Computed values

perovskite CaHfO₃, N atom occupying an O lattice site (next to 2 Ca and 2 Hf), site fraction 1/24 by HISS -> computed HOMO-LUMO gap 3.492 eV, total spin magnetic moment of the cell 1 μ_B, largest on-site spin moment 0.732 μ_B
MgScZr₂ (110) (space group P4mm), thickness t = 11.1 Å by GGA-PBEsol -> computed Eg 0.00 eV
Na2AgCl3 (space group Immm), (100) surface, 7.9 Å film by HSE -> E_vac − E_VBM 6.57 eV
hexagonal Fe₃Ge by WC -> net spin moment 1.51 μ_B/atom; vs experiment: saturation moment per atom 1.43 μB (Ni3Sn type)
RbMgAgTe2 (space group I-4m2) by SevenNet-0 (machine-learned potential) -> V/N 33.6 A^3/atom
YScAgZn (space group F4̄3m) by PET-OMAD-S (machine-learned potential) (remark: without LO-TO splitting) -> highest Γ-point phonon frequency 183 cm⁻¹
GdCuO₂, film with its surfaces parallel to the (112̄0) planes, ≈7-Å-thick layer with the outermost Gd substituted by Co, indices in the ordered crystal's lattice basis by HISS -> computed Eg 2.58 eV
Co₂PtNi₈ (001) (space group C2/m), thickness t = 10.7 Å by PET-OMat-S (machine-learned potential) -> surface energy γ 2.60 J/m²
Cs2RbOCl (space group Cmcm), P substituting for O, 1 in 6 by DFT-LDA (remark: doubtful) -> computed maximum gap around the Fermi energy 0.636 eV
SnGe₈Si₃ (space group P3m1), P atom occupying a Ge lattice site (site 1 of 8), site fraction 1/32 by WC (remark: doubtful) -> total spin magnetic moment of the cell 0.000 μ_B, largest on-site spin moment 0.000 μ_B
Na₂Ga₂GeSe₆ (space group Fdd2), In atom occupying a Ge lattice site, site fraction 1/4 by r²SCAN -> energy of substitution 0.27 eV
Nb3Si2 (space group P4/mbm), Re substituting for Si, 1 in 12 by r²SCAN -> cell length a 6.753 angstrom, cell length c 3.523 angstrom, average bond length at the dopant site (9 nearest neighbors) 2.676 angstrom, lattice volume change on a per-atom basis 1.165 %
Mo₂S₃Te (space group P2/m), two-dimensional (2D) nanosheet, 2-layer slab by SCAN+rVV10 -> CBM depth below vacuum 3.65 eV
Mg₄Cd₃Hg₃S₂Se₈ (space group Pm) by WC -> conduction-band effective mass 0.06 m₀
RuIr₂Cu₂Al₄ (space group I4̄m2) by SevenNet-0 (machine-learned potential) -> V/N 16.1 A^3/atom
Sc₄S (space group R3̄m), N atom occupying a S lattice site, site fraction 1/7 by GGA-PBEsol -> mean density of states in a window of roughly ±0.4 eV centred on EF 1.320 states/eV per atom
IrCoGa₂ (110) (space group P4/mmm), thickness t = 4.2 Å by DFT-LDA -> work function Φ 5.07 eV
rutile RuO₂ (110), thickness t = 6.3 Å by HSE -> mean density of states in a window of roughly ±0.2 eV centred on EF 0.496 states/eV per atom
TiPdAl (101̄0) (space group P6₃/mmc), thickness t = 11.5 Å by EAM (force field) -> surface energy γ 1.34 J/m²
Te (001) (space group Pm3̄m), thickness t = 16.2 Å by mBEEF -> work function Φ 4.93 eV; vs experiment: Te (A8, P3121): work function 4.76 eV (photoelectric)
BaCuSeF (100) (space group P4/nmm), thickness t = 4.2 Å by HISS+SOC -> computed direct band gap 2.307 eV; vs experiment: bulk BaCuSeF (P4/nmm): optical gap 3.0 eV (at about 300 K)
SrPdAgSi₂ (space group I4̄m2) by PET-OMat-S (machine-learned potential) -> V/N 19.5 A^3/atom
LiSrP (112̄0) (space group P6̄m2), thickness t = 10.6 Å by DFT-LDA -> E_vac − E_VBM 3.34 eV
W₂AgCuAl₈ (space group P312), neutral W vacancy (next to 3 Ag and 9 Al), 36-atom supercell, referenced to the pure elements by HSE (remark: doubtful: it includes the strain energy of another functional's geometry) -> E_form -0.04 eV